Calculated properties

| Formula | Space group | System | Method | Remark | Result | experimental value |
|---|---|---|---|---|---|---|
| NaGeP | P63mc | - | r2SCAN | - | electron effective mass m* 0.28 mₑ | - |
| AgMnInTe<sub>3</sub> | P1, triclinic | -1.5% (100) biaxial strain | r2SCAN | - | volume 32.8 Å^3/atom | - |
| LaAgCdAs<sub>2</sub> | P3m1, trigonal | - | PET-OMat-S (machine-learned potential) | - | volume 24.7 Å^3/atom | - |
| KNa<sub>2</sub>AuSe<sub>2</sub> | Pnnm, orthorhombic | - | HSE06 | - | E<sub>f</sub> -0.97 eV per atom | - |
| ordered AlP<sub>0.75</sub>As<sub>0.25</sub> | P-4m2, tetragonal | - | TASK | - | electron effective mass m* 0.30 mₑ | - |
| Ca<sub>2</sub>HgO<sub>3</sub> | R-3m, rhombohedral | - | r2SCAN | - | E<sub>f</sub> -2.34 eV per atom | - |
| YCu<sub>2</sub>Sn | Fm-3m, cubic | - | r²SCAN+SOC | - | volume 17.9 Å^3/atom | - |
| LaCu<sub>3</sub> | R-3m, rhombohedral | - | HSE06 | - | E<sub>f</sub> -0.16 eV per atom | - |
| CaLaIr | P3m1, trigonal | using the SrLaIr cell parameters | PBEsol | doubtful | phonon-limited basal-plane resistivity at 300 K 61.93 μΩ·cm; phonon-limited resistivity along the c axis at 300 K 59.35 μΩ·cm; total EPC strength λ 0.248; electronic mean free path at T = 300 K 7.853 nm | - |
| TaNb<sub>2</sub>Ag<sub>6</sub>In<sub>3</sub> | Cmmm, orthorhombic | - | HISS | - | density of states N(E) averaged over approximately E<sub>F</sub> ± 0.4 eV 0.394 states/eV per atom | - |
| GeSe | P3m1, trigonal | - | rVV10 | without LO-TO splitting | maximum zone-center phonon frequency (no LO-TO splitting) 229 1/cm | GeSe (gamma, hexagonal layered, P63mc): highest zone-centre phonon = 269 cm⁻¹ (Raman spectroscopy) |
| HfScAu<sub>8</sub>Zn<sub>2</sub> | P-1, triclinic | under an applied pressure of 4.5 GPa | WC | - | density of states N(E) averaged over approximately E<sub>F</sub> ± 0.4 eV 0.337 states/eV per atom | - |
| Ti<sub>3</sub>TaC<sub>2</sub>As<sub>2</sub> | P3m1, trigonal | - | PET-OMat-S (machine-learned potential) | - | volume 13.6 Å^3/atom | - |
| Pt3Ni2Ag | P4/mmm | - | PBEsol | - | isotropic aggregate V<sub>S</sub> 2.224 km/s; Debye characteristic temperature from elastic data 309.9 K | - |
| RbCdP | P63/mmc | - | PBEsol+D3(BJ) | - | single-crystal elastic constant C13 13.49 GPa; single-crystal elastic constant C33 39.33 GPa; single-crystal elastic constant C44 18.07 GPa; Poisson's ratio (Voigt–Reuss–Hill average) 0.229; longitudinal sound speed in the polycrystalline material 3.887 km/s; isotropic aggregate V<sub>S</sub> 2.303 km/s | - |
| nine-layer rhombohedral BaRuO<sub>3</sub> | - | uniaxial strain ε = +1.6% along [0001] | SOGGA11 | - | density of states N(E) averaged over approximately E<sub>F</sub> ± 0.4 eV 0.592 states/eV per atom; strain energy 1.858 meV per atom; tension-positive uniaxial stress 3.100 GPa | - |
| hexagonal Gd<sub>2</sub>O<sub>3</sub> | P-3m1, trigonal | - | HSE06 | - | volume 14.2 Å^3/atom | Gd2O3 (Ia-3): volume = 15.70 Å³/atom (diffraction) |
| Bi<sub>2</sub>S<sub>2</sub>Te | C2/m, monoclinic | - | HSE06+D3(BJ) | - | frequency of the lowest Γ-point optical mode (negative values denote imaginary frequencies) 48.12 1/cm | - |
| Y<sub>2</sub>MnRe<sub>3</sub>Al<sub>4</sub>C<sub>2</sub> | Fmmm, orthorhombic | - | vdW-DF-cx | - | magnetic moment 0.11 μB per atom | - |
| Heusler MnCo<sub>2</sub>Si | - | - | AM05 | - | frequency of the lowest Γ-point optical mode (negative values denote imaginary frequencies) 268.4 1/cm | - |
| Ba2In2O5 | C2/m | - | PBEsol | - | E<sub>f</sub> -2.07 eV per atom | - |
| ordered SrSe<sub>0.8</sub>Te<sub>0.2</sub> | Immm, orthorhombic | uniaxial strain ε = +2.4% along [001] | r2SCAN | - | frequency of the lowest Γ-point optical mode (negative values denote imaginary frequencies) 59.14 1/cm; orientationally averaged electronic relative permittivity ε<sub>r</sub>,∞ 4.817; mean long-wavelength refractive index 2.195 | - |
| ordered In<sub>0.25</sub>Ga<sub>0.75</sub>As<sub>0.75</sub>Sb<sub>0.25</sub> | Pm, monoclinic | using the InGa<sub>3</sub>P<sub>3</sub>Sb cell parameters | HSE06 | without LO-TO splitting | maximum zone-center phonon frequency (no LO-TO splitting) 282 1/cm | - |
| Sr<sub>2</sub>Al<sub>3</sub>Ge | Pmm2, orthorhombic | - | r2SCAN | - | density of states N(E) averaged over approximately E<sub>F</sub> ± 0.2 eV 0.314 states/eV per atom; direction-averaged ω<sub>p</sub> 2.989 eV; directionally averaged resistivity–mean free path product 31.39 10⁻¹⁶ Ω m² | - |
| MoRh | P4/mmm | - | LDA | - | volume 14.0 Å^3/atom | - |
| NaFeSe<sub>3</sub> | R-3, rhombohedral | - | HSE06 | - | magnetic moment 0.01 μB per atom | - |
| VO | P-62m, hexagonal | - | r²SCAN+SOC | - | density of states N(E) averaged over approximately E<sub>F</sub> ± 0.2 eV 0.765 states/eV per atom; largest atomic spin magnetic moment 1.223 μ_B; maximum absolute site-resolved orbital moment m<sub>orb</sub> 0.034 μ_B | - |
| KMg<sub>2</sub>BO<sub>3</sub>Cl<sub>2</sub> | R32, rhombohedral | - | PBEsol | - | single-crystal elastic constant C33 25.70 GPa; single-crystal elastic constant C44 6.65 GPa; ω<sub>max</sub>(Γ) of the simulation cell 1262 1/cm; Poisson's ratio (Voigt–Reuss–Hill average) 0.300; longitudinal sound speed in the polycrystalline material 5.076 km/s; isotropic aggregate V<sub>S</sub> 2.714 km/s | - |
| BaLaCoS<sub>4</sub> | I4mm, tetragonal | - | HSE06 | - | E<sub>f</sub> -1.59 eV per atom | - |
| ordered MoS<sub>0.5</sub>Se<sub>1.25</sub>Te<sub>0.25</sub> | P3m1, trigonal | - | GFN1-xTB (tight binding) | doubtful: it relaxed to a cell whose proportions differ from the given one's by over 8% | bulk modulus 45 GPa | - |
| Rh<sub>3</sub>Pd<sub>3</sub>Zn<sub>3</sub>InGa<sub>2</sub> | Cmm2, orthorhombic | under an applied pressure of 2 GPa | MACE-MPA-0 (machine-learned potential) | - | volume 14.6 Å^3/atom | - |
| TeSe<sub>2</sub> | C2/m, monoclinic | -3% (100) biaxial strain | r²SCAN+D3(BJ) | - | volume 30.4 Å^3/atom | - |